First-principles data

TaTi3Si4 (space group Pmmm, No. 47) was studied in RPBE (remark: doubtful: it includes the strain energy of another functional's geometry), where its formation energy equals -0.42 eV/atom.
Within DFT (LDA), NaLi7O4 (space group R-3m) is found to have a mean electron effective mass of 0.48 m_e.
Within PET-OMAD-S (machine-learned potential), IrCu (space group R-3m, No. 166) is found to have a shear modulus (Hill average) of 111.0 GPa, a Young's modulus (Hill average) of 291.4 GPa, an energy relative to the P-1 structure of -372.8 meV/atom, a Poisson's ratio (Hill average) of 0.312, a longitudinal speed of sound in a polycrystal of 4.977 km/s and a transverse speed of sound in a polycrystal of 2.600 km/s.
Within GFN1-xTB (tight binding), Ge11Si (space group Cm, No. 8) is found to have a shear modulus (Hill average) of 33.06 GPa and a Young's modulus (Hill average) of 85.35 GPa.
Sc8AlInN10 (space group P2/m, No. 10) (+3% biaxial strain in the (001) plane) was studied in DFT (LDA), where its calculated smallest direct gap equals 0.201 eV.
Within PBE+D3(BJ), CdTe is found to have a volume of 35.0 Å³/atom. When it is measured, the volume is 34.01 Å³/atom (diffraction).
SnGe2S3 (space group P4/mmm, No. 123) was studied in DFT-r2SCAN, where its volume equals 21.4 Å³/atom.
Within optB86b-vdW, ThNi5 (space group P6/mmm) is found to have a net magnetic moment of 0.15 μB/atom.
Within PBE+U, Sr4GdGa9 (space group R-3m, No. 166) is found to have a largest spin moment on one atom of 7.080 μB.
Within vdW-DF-C09, WMoS2Se2 (space group P3m1, No. 156) (-0.75% biaxial strain in the (0001) plane) (remark: doubtful: it includes the strain energy of another functional's geometry) is found to have an energy relative to the unstrained cell of 3.957 meV/atom.
Sn3Si (space group P63mc) was studied in DFT-PBE (remark: without LO-TO splitting), where its highest zone-center phonon frequency equals 314 cm-1.
Within EAM (force field), Fe2PtPdNi4 (space group Amm2) (-1% uniaxial strain along [001]) is found to have a volume of 11.9 Å³/atom.
Within DFT-PBE, δ-TaN is found to have a mean Fermi velocity of 9.987 10⁵ m/s.
Within PET-OMat-S+D3(BJ) (machine-learned potential), Sb4SeTe5 (space group P1) (remark: without LO-TO splitting) is found to have a highest zone-center phonon frequency of 164 cm-1.
Within DFT-PBEsol, B2 LaAg is found to have an elastic constant C44 of 23.79 GPa, a Poisson's ratio (Hill average) of 0.383, a longitudinal speed of sound in a polycrystal of 3.145 km/s, a transverse speed of sound in a polycrystal of 1.369 km/s and an elastic Debye temperature of 154.6 K. Experiment gives it a C44 of 20.9 GPa (270 K, elastic constant measurement) and a Debye temperature of 125 K (cubic, calorimetric).
MnNiB2P2 (space group Pm, No. 6) (-1.2% biaxial strain in the (010) plane) was studied in DFT-PBEsol, where its longest distance from P to its first shell of neighbours equals 2.396 Å and its strain normal to the (010) plane equals 1.203 %.
Within rev-vdW-DF2, W3TaS2Se6 (space group P3m1, No. 156) is found to have a volume of 20.5 Å³/atom.
PdAgCu2 (space group P4/mmm, No. 123) (+0.75% biaxial strain in the (001) plane) was studied in DFT-PBEsol, where its lattice constant a equals 3.963 Å, its lattice constant c equals 3.441 Å, its density equals 10.49 g/cm³, its mean distance to the nearest neighbour equals 2.624 Å, its shortest distance from Cu to its first shell of neighbours equals 2.624 Å and its longest distance from Cu to its first shell of neighbours equals 2.802 Å.
Within r2SCAN+rVV10+SOC, HfSiCSn (space group P3m1) (on the lattice of GeSiCSn) is found to have a calculated band gap of 0.00 eV.
MgZnO2 (space group R-3m, No. 166) (-1.5% uniaxial strain along [11-20]) was studied in PET-OMat-S (machine-learned potential), where its energy relative to the unstrained cell equals 1.626 meV/atom and its uniaxial stress, positive in tension equals -3.527 GPa.
ZrTaNb2N4 (space group P3m1, No. 156) (+1.2% biaxial strain in the (0001) plane) was studied in DFT (LDA), where its density of states within about 0.2 eV of the Fermi level equals 0.231 states/eV per atom, its energy relative to the unstrained cell equals 6.718 meV/atom and its mean in-plane stress, positive in tension equals 8.388 GPa.
Within DFT-PBEsol, TaGe (space group P63/mmc) is found to have a density of 9.804 g/cm³, a mean distance to the nearest neighbour of 2.528 Å, a lattice constant a of 4.429 Å, a lattice constant c of 5.056 Å and a mean distance from the Ta site to its 4 nearest neighbours of 2.543 Å.
Within rSCAN, TiCo (space group P4/nmm) is found to have a density of states at the Fermi level of 0.703 states/eV per atom, a mean Fermi velocity of 2.779 10⁵ m/s, a spin polarisation near the Fermi level of -34.46 % and a largest spin moment on one atom of 1.460 μB.
InAl3Sb4 (space group Amm2, No. 38) (+2% uniaxial strain along [001]) was studied in PET-OMAD-S (machine-learned potential), where its energy relative to the unstrained cell equals 1.884 meV/atom and its uniaxial stress, positive in tension equals 0.987 GPa.
Sc2Sn2O7 (space group Fd-3m, No. 227) (at 3 GPa) was studied in DFT-PBEsol, where its calculated smallest direct gap equals 2.959 eV.
In4SiGe3O14 (space group R-3m) (-1% uniaxial strain along [1-100]) was studied in DFT-r2SCAN, where its calculated band gap equals 1.76 eV.
HfGeTiO6 (space group Imm2, No. 44) was studied in MACE-MPA-0 (machine-learned potential), where its volume equals 9.8 Å³/atom.
rock salt GeC (space group Fm-3m, No. 225) (+1.5% biaxial strain in the (001) plane) was studied in DFT-r2SCAN, where its density of states within about 0.2 eV of the Fermi level equals 0.409 states/eV per atom, its mean Fermi velocity equals 7.018 10⁵ m/s, its energy relative to the unstrained cell equals 4.278 meV/atom and its mean in-plane stress, positive in tension equals 4.303 GPa.
Al3GaO6 (space group Cm, No. 8) (+4.5% biaxial strain in the (010) plane) was studied in DFT-r2SCAN, where its lowest optical phonon at the zone centre (negative if imaginary) equals 150.8 cm⁻¹.
Within DFT-PBEsol, Ba2Cu3As2O2 (space group I4/mmm, No. 139) (remark: doubtful) is found to have a density of states within about 0.2 eV of the Fermi level of 0.478 states/eV per atom.
Bi2AlFeO6 (space group R3, No. 146) (on the lattice of Bi2RuFeO6) was studied in DFT-PBE, where its net magnetic moment equals 0.50 μB/atom.
Within PET-OMat-S (machine-learned potential), SrPbP (space group P-6m2, No. 187) is found to have a lowest optical phonon at the zone centre (negative if imaginary) of 74.35 cm⁻¹.